## ScInO3 (space group R3c), under 3 GPa pressure
hybrid DFT (HSE06) results
calculated direct band gap: 4.535 eV

## MgTiO3 (space group P4mm), at 5 GPa
DFT (LDA) results
remark: doubtful
harmonic mean of the directional hole effective masses: 1.487 m₀

## In2NSb (space group P-4m2)
DFT-PBEsol results
D_calc: 6.413 g/cm^3
average distance from each atom to its closest neighbor: 2.376 Å
a-axis lattice constant: 3.885 Å
lattice constant c: 6.269 Å
mean distance between the antimony site and the 4 closest atoms: 2.820 Å

## WNiP2 (space group P-3m1)
PET-OMat-S (machine-learned potential) results
c44: 134.0 GPa
isotropic Poisson ratio (VRH): 0.279
polycrystalline longitudinal sound velocity: 5.820 km/s
polycrystalline transverse sound velocity: 3.225 km/s
θD from elastic constants: 447.5 K

## SiO2 (space group C2/c), -0.8% uniaxial strain along [001]
BKS (force field) results
remark: doubtful: it relaxed to a cell whose proportions differ from the given one's by over 8%
ΔE vs. the undeformed cell: 0.208 meV per atom
axial stress under uniaxial loading (tensile positive): -0.639 GPa

## AsNbTe4, two-dimensional (2D) nanosheet
hybrid DFT (HSE06) results
calculated Eg: 0.00 eV

## CdMgSSe (space group P3m1), +1.5% equibiaxial strain in (11-20), other strain components zero
DFT-PBE results
average distance from each atom to its closest neighbor: 2.588 Å
minimum first-shell distance around Cd: 2.591 Å
maximum distance from Cd to its first-shell neighbors: 2.658 Å

## Ti2Sn2S7Se, two-dimensional (2D) nanosheet, uniaxial strain εxx = +0.8%, x ∥ shortest lattice vector
DFT (LDA) results
remark: doubtful
ΔE vs. the undeformed cell: 0.230 meV per atom

## SrGeVO4 (space group Pnma)
DFT (r2SCAN) results
maximum local spin moment: 2.620 Bohr magnetons

## AuAgHg6 (space group R-3m)
PET-OMat-S (machine-learned potential) results
remark: doubtful: it relaxed to a cell whose proportions differ from the given one's by over 8%
formation energy: 0.09 eV atom⁻¹

## titanium orthosilicate (space group Cmmm)
PBE+U results
lowest optical phonon frequency at Γ (imaginary shown as negative): 167.5 cm⁻¹

## CuPt-ordered InGaSb2 (space group R3m), +2% uniaxial strain along [0001]
DFT-PBE results
average lateral strain: -0.391 %

## diantimony tritelluride, two-dimensional (2D) nanosheet, -1.5% equibiaxial in-plane strain
PBE+D3(BJ) results
calculated Eg: 0.83 eV

## anatase titanium(IV) oxide, +1% (001) biaxial strain
PBEsol+D3(BJ) results
remark: without LO-TO splitting
highest phonon wavenumber at q = 0 (without LO–TO splitting): 605 cm⁻¹
measured: unstrained TiO2 (anatase, I41/amd): highest zone-centre phonon = 639 cm⁻¹ (powder, Raman)

## WMoSe4 (space group C2/m), uniaxial ε_[010] = -4.5%, ε⊥ = 0
CHGNet 0.3.0+D3(BJ) (machine-learned potential) results
ΔE vs. the undeformed cell: 21.85 meV per atom
axial stress under uniaxial loading (tensile positive): -7.321 GPa

## Co3NiFe8 (space group Pm-3m)
SCAN results
electronic density of states near the Fermi level (within about 0.4 eV): 0.669 states/eV per atom
electron spin polarization in an energy window around EF: -57.84 %
maximum local spin moment: 2.941 Bohr magnetons

## CoAl2 (space group P-3m1), under 4 GPa pressure
optB88-vdW results
electronic density of states near the Fermi level (within about 0.2 eV): 0.613 states/eV per atom
average electron speed at the Fermi level: 4.490 10⁵ m/s
electron spin polarization in an energy window around EF: 0.35 %
maximum local spin moment: 0.361 Bohr magnetons

## MgZnO2 (space group P3m1)
BLYP results
calculated Eg: 1.85 eV
measured: MgZnO2 (alloy, P63mc): band gap = 4.5 eV (film)

## CuAu-type copper indium selenide
DFT-PBEsol results
calculated Eg: 0.00 eV
measured: CuInSe2 (chalcopyrite, I-42d): band gap = 0.98 eV

## magnesium monoxide
DFT (r2SCAN) results
volume: 9.2 Å3/atom
measured: volume = 9.33 Å³/atom (diffraction)

## HfTi3O8 (space group C2/m), ε_[001] = +1.6%, uniaxial
DFT-PBE results
remark: doubtful
me*: 0.97 m₀

## Pb4ICl7 (space group Pm)
vdW-DF-cx results
calculated direct band gap: 3.083 eV

## BaPbSn2O6 (space group P4/mmm), ε_[001] = +1%, uniaxial
PBE0 results
calculated direct band gap: 4.114 eV

## PbAl2HfO6 (space group P4/mmm), constrained to the BaAl2HfO6 lattice
DFT-PBEsol results
remark: doubtful
harmonic mean of the directional hole effective masses: 2.178 m₀